Within r2SCAN, CsCd4As3 (P4/mmm, #123) is found to have a lattice contribution to the thermal conductivity at 300 K, maximized over direction (Boltzmann equation, r2SCAN functional) of 1.21 W m⁻¹ K⁻¹. ZnZrNb2O8 (P2, #3) was studied in r2SCAN, where its lattice contribution to the thermal conductivity at 300 K, maximized over direction (Boltzmann equation, r2SCAN functional) equals 4.38 W m⁻¹ K⁻¹. Measurements on ZnSnSb2 (I-42d) find a thermal conductivity of 4.1 W/(m K) (polycrystal, 85% dense, 295 K, less the electrons' part, laser flash). chalcopyrite-type zinc tin antimonide (temperature: 300) was studied in r2SCAN, where its lattice contribution to the thermal conductivity at 300 K, maximized over direction (Boltzmann equation, r2SCAN functional) equals 12.54 W m⁻¹ K⁻¹, its isotope-pure κph at T = 300 K, averaged over directions (BTE, r2SCAN) equals 12.71 W m⁻¹ K⁻¹, its 4ph scattering rate Γ_4ph normalised by the total rate for heat-carrying modes at 300 K (BTE with r2SCAN force constants) equals 14.0 %, its cutoff MFP giving half of the total lattice thermal conductivity at 300 K by the BTE with the r2SCAN meta-GGA equals 177.3 nm, its κL along a at 300 K (BTE, r2SCAN) equals 12.54 W m⁻¹ K⁻¹ and its component of the lattice thermal conductivity tensor along b at 300 K (DFT-r2SCAN, BTE) equals 12.54 W m⁻¹ K⁻¹. Within r²SCAN+rVV10, ordered CuIn0.5Al0.5S2 (I-4, #82) is found to have a lattice contribution to the thermal conductivity at 300 K, maximized over direction (Boltzmann equation, r2SCAN functional) of 7.43 W m⁻¹ K⁻¹. Within r2SCAN, CdGa4As4S (R3m, #160) is found to have a lattice contribution to the thermal conductivity at 300 K, maximized over direction (Boltzmann equation, r2SCAN functional) of 19.36 W m⁻¹ K⁻¹. ordered Mg0.5Zn0.5S (Pna2_1, #33) (temperature: 300) was studied in r2SCAN, where its lattice contribution to the thermal conductivity at 300 K, maximized over direction (Boltzmann equation, r2SCAN functional) equals 13.39 W m⁻¹ K⁻¹, its isotope-pure κph at T = 300 K, averaged over directions (BTE, r2SCAN) equals 13.01 W m⁻¹ K⁻¹, its 4ph scattering rate Γ_4ph normalised by the total rate for heat-carrying modes at 300 K (BTE with r2SCAN force constants) equals 8.2 %, its cutoff MFP giving half of the total lattice thermal conductivity at 300 K by the BTE with the r2SCAN meta-GGA equals 188.8 nm, its κL along a at 300 K (BTE, r2SCAN) equals 11.76 W m⁻¹ K⁻¹ and its component of the lattice thermal conductivity tensor along b at 300 K (DFT-r2SCAN, BTE) equals 12.64 W m⁻¹ K⁻¹. Within r²SCAN+rVV10, CaSn4Te5 (Immm, #71) (temperature: 300) is found to have a lattice contribution to the thermal conductivity at 300 K, maximized over direction (Boltzmann equation, r2SCAN functional) of 1.86 W m⁻¹ K⁻¹, an isotope-pure κph at T = 300 K, averaged over directions (BTE, r2SCAN) of 1.28 W m⁻¹ K⁻¹, a 4ph scattering rate Γ_4ph normalised by the total rate for heat-carrying modes at 300 K (BTE with r2SCAN force constants) of 27.9 %, a cutoff MFP giving half of the total lattice thermal conductivity at 300 K by the BTE with the r2SCAN meta-GGA of 3.1 nm, a κL along a at 300 K (BTE, r2SCAN) of 1.09 W m⁻¹ K⁻¹ and a component of the lattice thermal conductivity tensor along b at 300 K (DFT-r2SCAN, BTE) of 1.86 W m⁻¹ K⁻¹. Within r²SCAN+rVV10, ordered InAs0.25P0.75 (Amm2, #38) is found to have a lattice contribution to the thermal conductivity at 300 K, maximized over direction (Boltzmann equation, r2SCAN functional) of 37.14 W m⁻¹ K⁻¹ and an increase in lattice thermal conductivity on isotopic purification at 300 K (dispersion-corrected r2SCAN) of 0.36 %. Within r2SCAN, Ag2MgGeTe4 (I-42m, #121) is found to have a lattice contribution to the thermal conductivity at 300 K, maximized over direction (Boltzmann equation, r2SCAN functional) of 1.23 W m⁻¹ K⁻¹. Within r2SCAN, Nd2Ta2O7Cl2 (C2/m, #12) is found to have a lattice contribution to the thermal conductivity at 300 K, maximized over direction (Boltzmann equation, r2SCAN functional) of 10.80 W m⁻¹ K⁻¹. ZnIn2GeAs4 (I-42m, #121) was studied in r²SCAN+rVV10, where its lattice contribution to the thermal conductivity at 300 K, maximized over direction (Boltzmann equation, r2SCAN functional) equals 13.49 W m⁻¹ K⁻¹. AcAs (Fm-3m, #225) was studied in r2SCAN, where its lattice contribution to the thermal conductivity at 300 K, maximized over direction (Boltzmann equation, r2SCAN functional) equals 10.07 W m⁻¹ K⁻¹. Within r2SCAN, MgZn2Te3 (Cc) is found to have a lattice contribution to the thermal conductivity at 300 K, maximized over direction (Boltzmann equation, r2SCAN functional) of 12.70 W m⁻¹ K⁻¹. Within r2SCAN, alpha-sodium hexafluoroaluminate is found to have a lattice contribution to the thermal conductivity at 300 K, maximized over direction (Boltzmann equation, r2SCAN functional) of 1.54 W m⁻¹ K⁻¹. Within r²SCAN+rVV10, AgZn2GaS4 (I-4) (temperature: 300) is found to have a lattice contribution to the thermal conductivity at 300 K, maximized over direction (Boltzmann equation, r2SCAN functional) of 4.61 W m⁻¹ K⁻¹, an isotope-pure κph at T = 300 K, averaged over directions (BTE, r2SCAN) of 4.32 W m⁻¹ K⁻¹, a 4ph scattering rate Γ_4ph normalised by the total rate for heat-carrying modes at 300 K (BTE with r2SCAN force constants) of 22.8 %, a cutoff MFP giving half of the total lattice thermal conductivity at 300 K by the BTE with the r2SCAN meta-GGA of 65.6 nm, a κL along a at 300 K (BTE, r2SCAN) of 4.61 W m⁻¹ K⁻¹ and a component of the lattice thermal conductivity tensor along b at 300 K (DFT-r2SCAN, BTE) of 4.61 W m⁻¹ K⁻¹. Within r2SCAN, Ga2Al2GeO8 (C2/m, #12) is found to have a lattice contribution to the thermal conductivity at 300 K, maximized over direction (Boltzmann equation, r2SCAN functional) of 35.21 W m⁻¹ K⁻¹ and a relative increase in r²SCAN κ_lat at T = 300 K on removing phonon-isotope scattering of 2.04 %. Within r2SCAN, CuIn3P2S2 (P-4m2, #115) is found to have a lattice contribution to the thermal conductivity at 300 K, maximized over direction (Boltzmann equation, r2SCAN functional) of 8.20 W m⁻¹ K⁻¹. KIrSe2 (P-3m1, #164) was studied in r2SCAN, where its lattice contribution to the thermal conductivity at 300 K, maximized over direction (Boltzmann equation, r2SCAN functional) equals 12.26 W m⁻¹ K⁻¹. Ag2ZnSnS4 (silver zinc tin sulfide) (I-42m, #121) was studied in r2SCAN, where its lattice contribution to the thermal conductivity at 300 K, maximized over direction (Boltzmann equation, r2SCAN functional) equals 1.60 W m⁻¹ K⁻¹ and its relative increase in r²SCAN κ_lat at T = 300 K on removing phonon-isotope scattering equals 0.81 %. Within r2SCAN, aragonite-type lanthanum borate is found to have a lattice contribution to the thermal conductivity at 300 K, maximized over direction (Boltzmann equation, r2SCAN functional) of 4.11 W m⁻¹ K⁻¹. Within r2SCAN, stannite Cu2CdSiTe4 (I-42m) is found to have a lattice contribution to the thermal conductivity at 300 K, maximized over direction (Boltzmann equation, r2SCAN functional) of 5.28 W m⁻¹ K⁻¹. Within r2SCAN, Al2Se2S (Imm2, #44) is found to have a lattice contribution to the thermal conductivity at 300 K, maximized over direction (Boltzmann equation, r2SCAN functional) of 20.16 W m⁻¹ K⁻¹. Within r²SCAN+rVV10, CaB2C6 (Fmm2, #42) is found to have a lattice contribution to the thermal conductivity at 300 K, maximized over direction (Boltzmann equation, r2SCAN functional) of 79.88 W m⁻¹ K⁻¹ and an increase in lattice thermal conductivity on isotopic purification at 300 K (dispersion-corrected r2SCAN) of 12.49 %. ordered Mg0.5Cd0.5SiP2 (I-4, #82) (temperature: 300, grain: 50) was studied in r2SCAN, where its lattice contribution to the thermal conductivity at 300 K, maximized over direction (Boltzmann equation, r2SCAN functional) equals 13.91 W m⁻¹ K⁻¹, its isotope-pure κph at T = 300 K, averaged over directions (BTE, r2SCAN) equals 13.87 W m⁻¹ K⁻¹, its 4ph scattering rate Γ_4ph normalised by the total rate for heat-carrying modes at 300 K (BTE with r2SCAN force constants) equals 7.4 %, its cutoff MFP giving half of the total lattice thermal conductivity at 300 K by the BTE with the r2SCAN meta-GGA equals 278.2 nm, its κL along a at 300 K (BTE, r2SCAN) equals 13.91 W m⁻¹ K⁻¹ and its component of the lattice thermal conductivity tensor along b at 300 K (DFT-r2SCAN, BTE) equals 13.91 W m⁻¹ K⁻¹.